At the PET-OMat-S (machine-learned potential) level, TaTiRu3Co3 (space group P4mm) (remark: without LO-TO splitting) shows an ω$_{max}$(Γ) of 240 cm⁻¹.
According to PBEsol, RbKNb2O6 (space group P4/mmm) (remark: without LO-TO splitting) has an ω$_{max}$(Γ) of 823 cm⁻¹.
According to PET-MAD-S 1.6 (machine-learned potential), rhombohedral NaHV$_2$O$_6$ (space group R3) (remark: without LO-TO splitting) has an ω$_{max}$(Γ) of 1248 cm⁻¹.
According to PBEsol, a nanosheet of ReSSe (with the lattice vectors of WSSe) (remark: without LO-TO splitting) has an ω$_{max}$(Γ) of 375 cm⁻¹.
According to PBEsol, orthorhombic titanium monosilicide (TiSi) (space group Cmmm) (-2% strain applied along the [001] axis) (remark: without LO-TO splitting) has an ω$_{max}$(Γ) of 379 cm⁻¹.
At the PBEsol level, a nanosheet of WMoS$_4$ (under an in-plane biaxial strain of +1%) (remark: without LO-TO splitting) shows an ω$_{max}$(Γ) of 455 cm⁻¹.
According to PBEsol, InKH2O2 (space group C2) (remark: without LO-TO splitting) has an ω$_{max}$(Γ) of 3348 cm⁻¹.
According to LDA, NiAs-type titanium monosulfide ((0001) biaxial strain, ε = +2.25%) (remark: without LO-TO splitting) has an ω$_{max}$(Γ) of 367 cm⁻¹.
At the BLYP+D3(BJ) level, Ag3PS4 (space group I-42m) (remark: without LO-TO splitting) shows an ω$_{max}$(Γ) of 472 cm⁻¹.
At the PET-OMat-S+D3(BJ) (machine-learned potential) level, rhombohedral Al$_2$NP (space group R3m) ((0001) biaxial strain, ε = -1%) (remark: without LO-TO splitting) shows an ω$_{max}$(Γ) of 656 cm⁻¹.
At the PET-OMat-S (machine-learned potential) level, tetragonal La$_2$CrO$_4$ (space group I4/mmm) (remark: without LO-TO splitting) shows an ω$_{max}$(Γ) of 696 cm⁻¹.
At the PBEsol level, rhombohedral AlBN$_2$ (space group R3m) ((0001) biaxial strain, ε = -1%) (remark: without LO-TO splitting) shows an ω$_{max}$(Γ) of 1025 cm⁻¹.
At the PBE level, 2H-SiC (space group P63mc) (+3% biaxial strain in the (0001) plane) (remark: without LO-TO splitting) shows an ω$_{max}$(Γ) of 795 cm⁻¹. As measured, unstrained SiC (3C (zinc blende), F-43m) has a highest zone-centre phonon of 797.5 cm⁻¹ (292 K, FTIR reflectance).
According to GFN1-xTB (tight binding), cubic vanadium nitride (remark: without LO-TO splitting) has an ω$_{max}$(Γ) of 351 cm⁻¹.
At the PBE+D3(BJ) level, 1T-tantalum disulfide (remark: without LO-TO splitting) shows an ω$_{max}$(Γ) of 377 cm⁻¹. In experiments on TaS2 (2H, P63/mmc), the highest zone-centre phonon is 400 cm⁻¹ (Raman spectroscopy).
At the PET-OMat-S (machine-learned potential) level, titanium nitride (TiN) (remark: without LO-TO splitting) shows an ω$_{max}$(Γ) of 487 cm⁻¹.
At the LDA level, B2 cesium bromide (external pressure of 6 GPa) (remark: without LO-TO splitting) shows an ω$_{max}$(Γ) of 125 cm⁻¹. Measurements on CsBr (Pm-3m) at ambient pressure find a highest zone-centre phonon of 76.39 cm⁻¹ (measured phonon dispersion).
According to MACE-MPA-0 (machine-learned potential), orthorhombic BaPbZrHfO$_6$ (space group Pmmm) (remark: without LO-TO splitting) has an ω$_{max}$(Γ) of 747 cm⁻¹.
According to PBEsol, orthorhombic SrSnS$_2$ (space group Pmm2) (remark: without LO-TO splitting) has an ω$_{max}$(Γ) of 236 cm⁻¹.
According to MACE-MPA-0 (machine-learned potential), ScSbSTe2 (space group Pm) (remark: without LO-TO splitting) has an ω$_{max}$(Γ) of 280 cm⁻¹.
According to SevenNet-0 (machine-learned potential), tetragonal Nd$_2$ZnO$_4$ (space group I4/mmm) (remark: without LO-TO splitting) has an ω$_{max}$(Γ) of 471 cm⁻¹.
At the PBEsol level, cubic K2AgGaF6 (space group Fm-3m) (remark: without LO-TO splitting) shows an ω$_{max}$(Γ) of 537 cm⁻¹.
At the PBEsol level, a nanosheet of ZrSSe (under an in-plane biaxial strain of +0.5%) (remark: without LO-TO splitting) shows an ω$_{max}$(Γ) of 316 cm⁻¹.
At the PBEsol level, orthorhombic nickel monosilicide (NiSi) (space group Pmmn) ((100) biaxial strain, ε = +1.2%) (remark: without LO-TO splitting) shows an ω$_{max}$(Γ) of 396 cm⁻¹. Experiment gives NiSi (Pnma) a highest zone-centre phonon of 398 cm⁻¹ (film, Raman scattering at room temperature).
According to PET-OMAD-S+D3(BJ) (machine-learned potential), a nanosheet of SnPtSe$_4$ (ΔL/L$_0$ = +2.4% along the in-plane direction orthogonal to a shortest lattice vector, other dimensions clamped) (remark: without LO-TO splitting) has an ω$_{max}$(Γ) of 231 cm⁻¹.
At the r2SCAN+D3(BJ)-ATM level, L12 LiAl$_3$ (sheared by +2.25% between the [001] and [110] axes) (remark: without LO-TO splitting) shows an ω$_{max}$(Γ) of 400 cm⁻¹.
At the PBEsol level, trigonal HgCuSTe (space group P3m1) (remark: without LO-TO splitting) shows an ω$_{max}$(Γ) of 309 cm⁻¹.
According to PBEsol, stannite-type CuZn$_2$GaS$_4$ (uniaxial ε_[001] = +1.5%, ε$_⊥$ = 0) (remark: without LO-TO splitting) has an ω$_{max}$(Γ) of 343 cm⁻¹.
At the vdW-DF level, a nanosheet of iridium oxide (IrO$_2$) (under an in-plane biaxial strain of +0.5%) (remark: without LO-TO splitting) shows an ω$_{max}$(Γ) of 498 cm⁻¹.
At the optB88-vdW level, hexagonal TaReS$_4$ (space group P$\bar{6}$m2) (remark: without LO-TO splitting) shows an ω$_{max}$(Γ) of 392 cm⁻¹.
At the PET-OMAD-S (machine-learned potential) level, orthorhombic TiTaGe$_2$ (space group Pmm2) (remark: without LO-TO splitting) shows an ω$_{max}$(Γ) of 320 cm⁻¹.
According to PET-OMat-S (machine-learned potential), SnPb5Si2 (space group P3m1) (remark: without LO-TO splitting) has an ω$_{max}$(Γ) of 405 cm⁻¹.